First-principles data

* Ba2AgSb in Fm-3m: PBE+D3(BJ) frequency of the lowest Γ-point optical mode (negative values denote imaginary frequencies) 61.49 cm^-1
* Na3LiMn8O16 in Pm, no. 6: PBE+U largest atomic spin magnetic moment 3.860 μB
* BaK2S2 in P-3m1: DFT (PBEsol) (remark: without LO-TO splitting) highest phonon wavenumber at q = 0 (without LO–TO splitting) 200 cm^-1
* scheelite-type zirconium silicate, under biaxial strain of +1% in the (001) plane: SevenNet-0+D3(BJ) (machine-learned potential) average volume per atom 10.1 Å³ per atom [experiment: unstrained ZrSiO4 (I41/a): volume 9.81 Å³/atom (diffraction)]
* Fe10Bi4As in R-3m: DFT (PBE) enthalpy of formation 0.54 eV/atom
* ordered SnS1.5Se0.5 in Cm, no. 8, ordered Cm structure with 33% unlike-atom pairs: PBE+D3(BJ) density ρ 4.907 g/cm3, mean NN distance 2.604 angstrom, unit cell dimension a 24.36 angstrom, length of lattice vector b 3.706 angstrom, unit-cell parameter c 6.411 angstrom, conventional unit cell angle β 105.2 °
* NaGaSSe in R3m: PET-OMat-S (machine-learned potential) (remark: doubtful: it includes the strain energy of another functional's geometry) enthalpy of formation -0.14 eV/atom
* LaLuTaNbO8 in P2, no. 3, under biaxial strain of -1% in the (010) plane: DFT (PBEsol) hole eff. mass (directional harmonic avg.) 1.932 m₀, energy difference ΔE with respect to the unstrained lattice 2.718 meV/atom, mean in-plane stress σ∥ (positive = tensile) -3.256 GPa
* ordered HfSi0.5Ge0.5 in Pmma, no. 51: DFT (PBEsol) enthalpy of formation -0.51 eV/atom
* InGa2AlO6 in R3, no. 146, [0001] axis strained uniaxially by +1%: HSE06@PBE calculated VBM–CBM gap 3.99 eV
* ε-Ag3Sn in Pmmn, -0.8% biaxial strain in the (001) plane: DFT (PBEsol) calculated VBM–CBM gap 0.00 eV [experiment: unstrained Ag3Sn (Pmmn): band gap 0 eV (a metal, no gap)]
* BaReO3 in P63mc, no. 186, under biaxial strain of +1% in the (0001) plane: DFT (PBEsol) density of states within about 0.2 eV of the Fermi energy 0.480 states/eV per atom, energy difference ΔE with respect to the unstrained lattice 1.119 meV/atom, mean in-plane stress σ∥ (positive = tensile) 1.422 GPa
* In2SiGeO7 in Cm, -1.6% uniaxial strain along [001]: DFT (PBEsol) (remark: doubtful) hole eff. mass (directional harmonic avg.) 1.654 m₀
* bismuth selenoiodide in Pnma, no. 62: CHGNet 0.3.0+D3(BJ) (machine-learned potential) average volume per atom 30.5 Å³ per atom [experiment: volume 32.34 Å³/atom (293 K, diffraction)]
* L12 Au3Ni, P = 6 GPa: DFT (PBE) frequency of the lowest Γ-point optical mode (negative values denote imaginary frequencies) 91.00 cm^-1
* InCu7O4 in P2/m, no. 10, uniaxial ε_[001] = +3%, ε⊥ = 0: SevenNet-0+D3(BJ) (machine-learned potential) (remark: doubtful: it relaxed to a cell whose proportions differ from the given one's by over 8%) energy difference ΔE with respect to the unstrained lattice 6.861 meV/atom, stress along the uniaxial loading direction (positive for tension) 5.331 GPa